DFT results

Within r²SCAN, PtGa2O5 (space group C2/m) is found to have a total magnetic moment per atom of 0.0 μ_B/atom. orthorhombic F₂MgO₂Sn (space group Pmmm) was studied in r²SCAN, where its V/N equals 12 Å3/atom. Within r2SCAN+U, BaCu2O2 (space group I41/amd) is found to have a V/N of 16 Å3/atom. When it is measured, the volume is 16.48 Å³/atom (diffraction). Within r2SCAN+U, orthorhombic O₅SiV₂ (space group Fddd) is found to have a density of 3.88 g/cm³ and an E_hull (compound itself excluded from the hull) of -11 meV per atom. Within r2SCAN, with independent particles, ScTa3O6 (space group R-3) is found to have a film k at 365 nm of 1.16 and a thin-film refractive index (n) at λ = 365 nm of 2.00. Within r2SCAN, Reuss's bound at 300 K, tetragonal CrNi (space group P4/mmm) is found to have a r2SCAN Reuss-averaged bulk modulus at room temperature of 147.3 GPa. Within r²SCAN, cubic GeMg₆O₈ (space group Fm3̄m) is found to have a shear modulus of elasticity of 113 GPa and a modulus of elasticity in tension of 272 GPa. Sc5SbTe5 (space group C2/m) was studied in the Boltzmann equation for a metal (r2SCAN, scaled by Ziman's formula, with PBEsol's spin-orbit correction), where its r2SCAN Ziman electron-phonon resistivity at 77 K, SOC-corrected where applicable equals 5.47 μΩ cm. Within DD-RSH-CAM with spin-orbit coupling, Zn2BeTe2Se (space group Cmc21) is found to have a theoretical bandgap energy of 2.8 eV. monoclinic At₆Li₃Lu (space group C2/m) (wavelength: 193) was studied in HSE06 with independent particles, where its HSE06 absorption coefficient at 193 nm equals 104.44 per μm, its HSE06 high-frequency dielectric constant in the independent-particle approximation equals 4.80 and its Abbe number from the HSE06 band structure equals 16.1. Within r²SCAN, Ta2Zn3Al14Ge (space group P4/nmm) is found to have a V/N of 16 Å3/atom. Within r²SCAN, Fe2IrAu5 (space group P4/mmm) is found to have a formation energy per atom of 0.0 eV/atom. monoclinic O₁₂SmTa₃Y₂ (space group C2/c) was studied in r2SCAN, of the electrons alone, at long wavelengths, where its birefringence Δn equals 0.114 and its refraction index equals 2.072. Within r²SCAN, orthorhombic CsH₃Mg is found to have a theoretical bandgap energy of 3.5 eV. Within HSE06, rynersonite (CaO₆Ta₂) is found to have a theoretical min. direct gap of 5.15 eV and a theoretical band-gap energy (incl. SOC) of 5.13 eV. In the lab, CaO6Ta2 (phase not stated) shows a band gap of 4.0 eV. Within r²SCAN, orthorhombic AsBSi (space group Imm2) is found to have a shear modulus of elasticity of 103 GPa and a modulus of elasticity in tension of 240 GPa. Within r²SCAN, hexagonal C₁₂Li₂Na (space group P6/mmm) (spin-orbit: if heavy) is found to have an Allen–Dynes logarithmic average frequency of 102.9 meV, a r2SCAN London penetration depth λ_L in the clean limit, including any SOC correction of 37 nm, a coherence length ξ of the defect-free superconductor from r2SCAN, with any correction for spin-orbit interaction of 1166 nm, a relative spread of the superconducting gap over the Fermi surface (r2SCAN, with any SOC correction) of 12 % and a λ_ep⟨(ħω)²⟩ in r²SCAN, including any correction for spin–orbit coupling of 6736 meV². cubic Al₂HgO₄ (space group Fd3̄m) was studied in HSE06, where its theoretical bandgap energy equals 2.9 eV. trigonal Al₄As₂GeK₂Si (space group P3m1) (temperature: 300) was studied in Boltzmann equation in PET-MAD, on a structure that the potential relaxed and DFT didn't, where its MLIP-BTE fraction of phonon thermal conductivity arising from intermode tunneling at room temperature equals 2.19 %, its τ_4ph⁻¹/τ_tot⁻¹ for heat-carrying phonons at room temperature (machine-learned potential, Boltzmann equation) equals 12.5 %, its phonon mean-free-path at a normalised accumulated thermal conductivity of 0.5 at room temperature (Peierls–Boltzmann equation, ML interatomic potential) equals 27.4 nm, its phonon thermal conductivity along a at room temperature from the BTE with MLIP force constants equals 7.12 W/mK, its lattice contribution to the thermal conductivity along b at room temperature (Boltzmann transport, ML interatomic potential) equals 7.12 W/mK and its c-axis lattice thermal conductivity at room temperature from the Boltzmann transport equation with a machine-learned potential equals 1.73 W/mK. Within anisotropic Eliashberg theory in r2SCAN, tetragonal As₄Nb₅ (space group I4/m) is found to have a superconducting transition temperature from anisotropic Eliashberg theory in r2SCAN, including any correction for spin-orbit coupling of 0.0 K. monoclinic HfN₄TiZn₂ (space group Pc) was studied in r²SCAN, where its theoretical min. direct gap equals 3.32 eV. monoclinic LiMgN₄WY (space group P2₁/c) was studied in a symmetry test for piezoelectricity, where its max. k_t² equals 0.0 %, its d_33,max equals 0.0 pC/N, its magnitude of d_33 along [001] equals 0.0 pC/N, its piezoelectric coefficient e_33 along the direction of its maximum equals 0.00 C/m², its max. clamped-film piezoelectric constant e31,f equals 0.00 C/m² and its piezoelectric voltage coefficient g_33 along the direction of its maximum equals 0.0 mV m/N. SnW2O8 (space group C2/c) was studied in r2SCAN+U, where its V/N equals 13 Å3/atom. cubic Fe₂MnV (space group Fm3̄m) was studied in r²SCAN, where its formation energy per atom equals 0.0 eV/atom.